1. scandium tantalate in Pnc2: PBEsol (remark: without LO-TO splitting) highest phonon wavenumber at q = 0 (without LO–TO splitting) 842 cm⁻¹
2. Hg2Zn3S3Te2 in R3m: PET-MAD-S 1.6 (machine-learned potential) (remark: without LO-TO splitting) highest phonon wavenumber at q = 0 (without LO–TO splitting) 319 cm⁻¹
3. Rb2LiSb in F-43m: HSE06 (remark: without LO-TO splitting) highest phonon wavenumber at q = 0 (without LO–TO splitting) 170 cm⁻¹
4. AlLa₃Y₂ in P4/mmm: SevenNet-0 (machine-learned potential) (remark: without LO-TO splitting) highest phonon wavenumber at q = 0 (without LO–TO splitting) 192 cm⁻¹
5. lead metaniobate in C2/m: PBEsol (remark: without LO-TO splitting) highest phonon wavenumber at q = 0 (without LO–TO splitting) 817 cm⁻¹
6. MgHgBeS₃ in Imm2: PBEsol (remark: without LO-TO splitting) highest phonon wavenumber at q = 0 (without LO–TO splitting) 526 cm⁻¹
7. TaNb₂Hg₆In₃ in Cmmm: r2SCAN (remark: without LO-TO splitting) highest phonon wavenumber at q = 0 (without LO–TO splitting) 217 cm⁻¹
8. YZnNiPb₂ in I4̄m2: r2SCAN (remark: without LO-TO splitting) highest phonon wavenumber at q = 0 (without LO–TO splitting) 174 cm⁻¹
9. γ-TiAl in P4/mmm, -1% uniaxial strain along [001]: PET-MAD-S 1.6 (machine-learned potential) (remark: without LO-TO splitting) highest phonon wavenumber at q = 0 (without LO–TO splitting) 338 cm⁻¹
10. CrCo2Al in Fm-3m, +1% biaxial strain in the (001) plane: PBEsol (remark: without LO-TO splitting) highest phonon wavenumber at q = 0 (without LO–TO splitting) 363 cm⁻¹
11. MgHf₃N₄ in Pm3̄m, +3.6% shear strain between [001] and [110]: r2SCAN (remark: without LO-TO splitting) highest phonon wavenumber at q = 0 (without LO–TO splitting) 554 cm⁻¹
12. TaPt5 in C2/m, +3% biaxial strain in the (001) plane, other dimensions held: PBEsol (remark: without LO-TO splitting) highest phonon wavenumber at q = 0 (without LO–TO splitting) 161 cm⁻¹
13. HfZrTiSe₆ in P312: BEEF-vdW (remark: without LO-TO splitting) highest phonon wavenumber at q = 0 (without LO–TO splitting) 247 cm⁻¹
14. NiAuIn₂ in P4/mmm, at 10 GPa: r2SCAN (remark: without LO-TO splitting) highest phonon wavenumber at q = 0 (without LO–TO splitting) 186 cm⁻¹
15. Ru2AlSi in Fm-3m: rev-vdW-DF2 (remark: without LO-TO splitting) highest phonon wavenumber at q = 0 (without LO–TO splitting) 347 cm⁻¹
16. MgSnO3 in P21/m, -2.4% uniaxial strain along [010], other dimensions held: BEEF-vdW (remark: without LO-TO splitting) highest phonon wavenumber at q = 0 (without LO–TO splitting) 694 cm⁻¹
17. Ga₂AlP₂Sb in I4̄m2, at 3 GPa: PBEsol (remark: without LO-TO splitting) highest phonon wavenumber at q = 0 (without LO–TO splitting) 434 cm⁻¹
18. InGa₂ in Fd3̄m: PBEsol (remark: without LO-TO splitting) highest phonon wavenumber at q = 0 (without LO–TO splitting) 213 cm⁻¹
19. BaCuSn₃ in I4mm: AM05 (remark: without LO-TO splitting) highest phonon wavenumber at q = 0 (without LO–TO splitting) 183 cm⁻¹
20. IrIn6 in P4/mmm, at 4 GPa: MACE-MPA-0 (machine-learned potential) (remark: without LO-TO splitting) highest phonon wavenumber at q = 0 (without LO–TO splitting) 167 cm⁻¹
21. TaMo₄ in I4/m, +1.2% biaxial strain in the (001) plane: PBEsol (remark: without LO-TO splitting) highest phonon wavenumber at q = 0 (without LO–TO splitting) 253 cm⁻¹
22. Ag₂VPO₆ in C2/m, at 6 GPa: PBEsol (remark: without LO-TO splitting) highest phonon wavenumber at q = 0 (without LO–TO splitting) 1061 cm⁻¹
23. CsCl-type RhIn, +0.8% biaxial strain in the (110) plane: HISS (remark: without LO-TO splitting) highest phonon wavenumber at q = 0 (without LO–TO splitting) 184 cm⁻¹
24. ScTeH in P-6m2: LDA (remark: without LO-TO splitting) highest phonon wavenumber at q = 0 (without LO–TO splitting) 859 cm⁻¹
25. MgHg₂S₃ in Cc, +2.4% uniaxial strain along [010]: HSE06 (remark: without LO-TO splitting) highest phonon wavenumber at q = 0 (without LO–TO splitting) 336 cm⁻¹
26. chalcopyrite CuTlSe₂: LDA (remark: without LO-TO splitting) highest phonon wavenumber at q = 0 (without LO–TO splitting) 226 cm⁻¹
27. copper aluminum ditelluride in I4̄2d, -0.8% biaxial strain in the (001) plane: r2SCAN (remark: without LO-TO splitting) highest phonon wavenumber at q = 0 (without LO–TO splitting) 324 cm⁻¹
28. B2 ruthenium aluminide in Pm3̄m: HSE06 (remark: without LO-TO splitting) highest phonon wavenumber at q = 0 (without LO–TO splitting) 317 cm⁻¹
29. ScAg2Si2 in I4/mmm: SevenNet-l3i5 (machine-learned potential) (remark: without LO-TO splitting) highest phonon wavenumber at q = 0 (without LO–TO splitting) 522 cm⁻¹
30. In2O3 in Pbcn, +3% biaxial strain in the (010) plane: PBE0-1/3 (remark: without LO-TO splitting) highest phonon wavenumber at q = 0 (without LO–TO splitting) 605 cm⁻¹; vs measured: unstrained In2O3 (cubic bixbyite, Ia-3): highest zone-centre phonon 628 cm⁻¹ (powder, 300 K, Raman scattering)
31. TaNbPd in P4/nmm: PET-MAD-S 1.6 (machine-learned potential) (remark: without LO-TO splitting) highest phonon wavenumber at q = 0 (without LO–TO splitting) 194 cm⁻¹
32. Sc₃Ru₂Ni in P4/mmm: SevenNet-0 (machine-learned potential) (remark: without LO-TO splitting) highest phonon wavenumber at q = 0 (without LO–TO splitting) 247 cm⁻¹